Simulation summary

As measured, NO2 (Im-3) at ambient pressure has a volume of 12.94 Å³/atom (100 K, diffraction). Within r2SCAN+D3(BJ), NO2 (Im-3) (at 1 GPa) is found to have a volume of 11.8 Å³ per atom.

Within SCAN, cubic ZrAuIn (F-43m) is found to have a volume of 22.1 Å³ per atom.

Within DFT-PBEsol, Bi5SbWO12 (P1) (+3% biaxial strain in the (010) plane) is found to have a volume of 15.6 Å³ per atom.

tetragonal CoNiIn2 (P4/mmm) was studied in r2SCAN+rVV10, where its volume equals 15.0 Å³ per atom.